{"compound": "rhombohedral Co8NbTa3", "space_group": "R3m", "system": "-1.5% (0001) biaxial strain", "method": "PET-OMat-S (machine-learned potential)", "average volume per atom [Å³/atom]": 12.4}
{"compound": "tetragonal MnBaSb2", "space_group": "I4/mmm", "system": "-0.5% (001) biaxial strain", "experiment": "unstrained MnBaSb2 (I4/mmm): volume = 31.22 Å³/atom (diffraction)", "method": "GGA-PBE", "average volume per atom [Å³/atom]": 30.3}
{"compound": "trigonal WHf2SiC4", "space_group": "P3m1", "system": "at 2 GPa", "method": "r2SCAN meta-GGA", "average volume per atom [Å³/atom]": 13.6}
{"compound": "trigonal Zn4CdMgO6", "space_group": "P3m1", "system": "uniaxial strain ∥ [1-100]: +1.5%", "method": "MACE-MPA-0 (machine-learned potential)", "average volume per atom [Å³/atom]": 13.1}
{"compound": "potassium chloride", "experiment": "volume = 31.15 Å³/atom (diffraction)", "method": "GGA-PBEsol", "average volume per atom [Å³/atom]": 30.7}
{"compound": "tetragonal Hf2LaNaO6", "space_group": "I-42m", "system": "+1% (110) biaxial strain", "method": "GGA-PBE", "average volume per atom [Å³/atom]": 13.7}
{"compound": "Ge2Si", "space_group": "Pmn21", "method": "Tersoff (force field)", "average volume per atom [Å³/atom]": 21.7}
{"compound": "wurtzite mercury telluride", "space_group": "P6_3mc", "system": "+2.4% (11-20) biaxial strain", "experiment": "unstrained HgTe (F-43m): volume = 33.85 Å³/atom (diffraction)", "method": "BLYP", "average volume per atom [Å³/atom]": 41.5}